Computed values

r²SCAN gives Zr2Se2S [C2/m] a B0 of 77 GPa.
r²SCAN predicts that Ca2AlO3Br [P4/nmm] has a formation enthalpy of -3.1 eV per atom.
r²SCAN predicts that Sm2(CN2)3 [R-3c] (remark: 4f moments left out) has a magnetization M of 0.0 μB/atom.
r²SCAN predicts that PbZr4S8 [R-3m] has a crystal density of 4.21 g/cc, an E_hull (compound itself excluded from the hull) of 23 meV per atom, an E_coh of 5.42 eV per atom and a DOS(EF) of 0.41 per eV per atom.
r²SCAN gives Ti4N3S [P63/mmc] (non-spin-polarized) a V/N of 11 Å3/atom.
r²SCAN predicts that Hg2SiO4 [Pnma] has a V/N of 16 Å3/atom.
r²SCAN+rVV10 gives Ca4HgSe5 [R3m] a V/N of 34 Å3/atom.
r²SCAN, against HSE06's band edges predicts that an interstitial S atom (S_i) in alpha-copper indium selenide has a donor energy level below the bottom of the conduction band of 0.50 eV and an energy separation between the deepest defect level and the nearest band edge of 0.25 eV.
In the lab, Y2SiO5 (C2/c) shows an electronic permittivity of 3.11 (least principal value, infrared generalized ellipsometry). r²SCAN gives X2 phase yttrium monosilicate an ε∞ (r2SCAN) of 3.30.
r²SCAN gives a (015)-oriented surface of Ni2Ir [Immm] a work function Φ of 5.0 eV.
r²SCAN+rVV10 predicts that a (0001)-oriented surface of GdHI2 [P63/mmc] has a γ_surf of 0.1 J/m2.
r²SCAN+rVV10 gives gamma-tungstic oxide a rigidity modulus of 38 GPa and a Young's modulus (Y) of 90 GPa.
HSE gives MgGa2SnN4 [I-42m] a calculated minimum direct band gap of 2.40 eV and a bandgap calculated with spin–orbit coupling (SOC) of 2.39 eV.
r²SCAN predicts that Ta2AuAl3 [P63/mmc] has a V/N of 16 Å3/atom.
r²SCAN gives CeNi3In6 [Pmmn] a formation enthalpy of -0.3 eV per atom.
r²SCAN gives Sc2O2(TeO3) [P21/c] a V/N of 14 Å3/atom.
derived from HSE06, and from the study of doping limits (r²SCAN, against HSE06's band edges) predicts that NdAsO4 [P21/c] has a Fermi energy range ΔEF between the two doping limits of 3.30 eV.
r²SCAN predicts that vanadyl arsenate [P21/c] has a magnetization M of 0.0 μB/atom.
r²SCAN+rVV10 gives Ag2HgSiTeSe3 [Cm] a magnetization M of 0.0 μB/atom.
r²SCAN gives the (100) surface of Pt5Ge2 [C2/c] an Ead (intact CH4, r2SCAN) of -0.08 eV.
r²SCAN predicts that Lu5Si3 [P63/mcm] has a formation enthalpy of -0.8 eV per atom.
HSE predicts that Cu2HfSe3 [C2/m] has a calculated minimum direct band gap of 1.45 eV and a bandgap calculated with spin–orbit coupling (SOC) of 1.14 eV.
r²SCAN+rVV10 gives monoclinic Nb6C5 a formation enthalpy of -0.7 eV per atom.
When LuVO4 (I41/amd) is measured, the volume is 12.80 Å³/atom (298 K, diffraction). r²SCAN predicts that zircon-type lutetium vanadate has a V/N of 13 Å3/atom.
Experiment gives K2PdC2 (P-3m1) an optical gap of 2.55 eV (at the absorption edge's inflection point, at an unstated temperature, by diffuse reflectance, on a powder). HISS gives K2PdC2 [P-3m1] a HISS-predicted energy gap of 2.56 eV and a calculated HISS minimum direct gap minus fundamental gap of 0.02 eV.
r²SCAN+rVV10 predicts that PrScSi [I4/mmm] has a rigidity modulus of 49 GPa and a Young's modulus (Y) of 119 GPa.
HSE predicts that SnGeO4 [I41md] has a calculated energy gap of 3.0 eV.
r²SCAN gives Al2Ti5N3 [R-3m] a V/N of 12 Å3/atom.
the study of a defect in HSE06 (with r²SCAN+rVV10's lattice and size correction) gives a Ti atom occupying a Bi lattice site (TiBi) in bismuth(III) telluride [R-3m] a HSE06 donor ionization energy of 0.57 eV and a deepest defect level from the nearest band edge (HSE06) of 0.29 eV.
RPBE gives a (001)-oriented surface of KMgAs [P4/nmm] (remark: relaxed again to a volume 9% larger than its try's) a H adsorption energy (RPBE) of 1.25 eV.
HSE predicts that Ca2BiO2(AsO4) [Cmc21] has a calculated minimum direct band gap of 4.59 eV, a bandgap calculated with spin–orbit coupling (SOC) of 4.19 eV, a crystal density of 5.13 g/cc and an E_hull (compound itself excluded from the hull) of -26 meV per atom.
HSE gives AuInSe2 [I-42m] a calculated energy gap of 2.4 eV.